First-principles data

Ti4N3 in Cmmm, -0.75% uniaxial strain along [010] | r2SCAN meta-GGA | calculated band gap: 0.00 eV
SrCaSn2Te2S2 in P2/m | DD-PBE0 | calculated band gap: 1.44 eV
γ-InSe in R3m, at 1.5 GPa | rev-vdW-DF2 | calculated band gap: 0.21 eV; vs measured: InSe (γ, R3m) at ambient pressure: band gap 1.25 eV (single crystal, 298 K, PL peak energy, exfoliated multilayer flake about 20 nm thick, photoluminescence)
rhombohedral diarsenic tritelluride, -1.6% biaxial strain in the (0001) plane | r2SCAN+rVV10 | calculated band gap: 0.34 eV; vs measured: unstrained As2Te3 (monoclinic, C2/m): band gap 1.0 eV (0 K)
SiSSe in Ima2, at 2 GPa | evGW@r2SCAN | calculated band gap: 4.02 eV
cubic ZnMnIn2F6 in Fm-3m, cubic, +1% biaxial strain in the (110) plane | HSE06 hybrid DFT | calculated band gap: 3.75 eV
cubic BiNbK2O6 in Fm-3m, cubic | GW (G₀W₀@r2SCAN) | calculated band gap: 1.94 eV
La2CrMoO8 in C2, +3% uniaxial strain along [001] | PBEsol0 | calculated band gap: 2.72 eV
cubic magnesium dioxide (MgO2) in Pa-3, cubic, -1.5% biaxial strain in the (001) plane, other dimensions held | HSE06 hybrid DFT | calculated band gap: 6.44 eV; vs measured: MgO2 (Pa-3): optical gap 4.41 eV (nanostructure, UV-Vis absorption)
monoclinic InHf in P2_1/m, monoclinic, on the lattice of NbIn | BLYP | calculated band gap: 0.00 eV
triclinic CoC2N2S2 in P-1, triclinic | vdW-DF-C09 | calculated band gap: 0.23 eV; vs measured: CoC2N2S2 (C2/m): band gap 3.2 eV (powder, diffuse reflectance)
monoclinic sulfur(VI) oxide (SO3) in P2_1/c, monoclinic, +2% biaxial strain in the (010) plane | PBE0-1/3 | calculated band gap: 9.25 eV
Mg4NbPN6 in Cm, on the lattice of Mg4AsPN6 | optPBE-vdW | calculated band gap: 2.36 eV
cubic Ba2AsTaO6 in Fm-3m, cubic | DFT-LDA | calculated band gap: 2.28 eV
orthorhombic silicon(IV) selenide in Ibam, orthorhombic | HSE06+D3(BJ) | calculated band gap: 2.67 eV; vs measured: SiSe2 (phase not stated): band gap 2.4 eV
LaClBrI in R3m | HSE06+D3 | calculated band gap: 3.79 eV
NbMoSSe3 in P3m1 | HISS | calculated band gap: 0.00 eV
rhombohedral AcCsSeTe in R3m, rhombohedral | r2SCAN+D3(BJ)-ATM+SOC | calculated band gap: 2.06 eV
FeP2 in I4/mcm | TM | calculated band gap: 0.00 eV; vs measured: FeP2 (Pnnm): band gap 0.37 eV
TaZrC2 in Pmmn, on the lattice of TaNbC2 | rSCAN | calculated band gap: 0.00 eV
tetragonal InIrY2 in P4/mmm, tetragonal | HSE06 hybrid DFT | calculated band gap: 0.00 eV
Mg2HgZnS4 in P3m1, at 2 GPa | r2SCAN meta-GGA | calculated band gap: 1.64 eV
tetragonal W3Ge4 in I4/mmm, tetragonal | HSE06 hybrid DFT | calculated band gap: 0.00 eV
monoclinic AlInCu2O4 in C2/m, monoclinic | GW (G₀W₀@HSE06) | calculated band gap: 2.83 eV